compound	space group	system	theory	result	experimental value
SnCl$_3$Br	Pmn2$_1$	-	rVV10	calculated electronic band gap 2.22 eV	-
SnNbTa	I4mm	-	r²SCAN+SOC	DOS near E$_F$ (about ±0.2 eV) 0.412 states/eV per atom; average electron speed at the Fermi level 4.768 10⁵ m/s	-
AuNb$_7$	P4/mmm	at 4 gigapascals	DFT (r2SCAN)	relative volume variation -2.084 %	-
Cd$_2$Ir$_3$Zr$_2$	R$\bar{3}$m	-	DFT-PBEsol	frequency of the lowest Γ-point optical mode (negative values denote imaginary frequencies) 70.51 cm^-1	-
ScZrRuFe	F-43m	-2.25% biaxial strain in the (001) plane	DFT-PBEsol	calculated electronic band gap 0.00 eV	-
indium(III) antimonide	Cmcm	+2.4% (010) biaxial strain	DFT (r2SCAN)	average volume per atom 29.7 A^3/atom	unstrained InSb (F-43m): volume 33.85 Å³/atom (diffraction)
TiP2O6F2	P-3m1	-0.75% biaxial strain in the (0001) plane	rVV10	energy relative to the unstrained structure 1.092 meV per atom; direction-averaged in-plane stress σ$_{ip}$ (positive for tension) -1.802 GPa	-
SnInLa$_2$	P4/mmm	-	DFT-PBEsol	Debye temperature from elastic wave velocities 214.8 K	-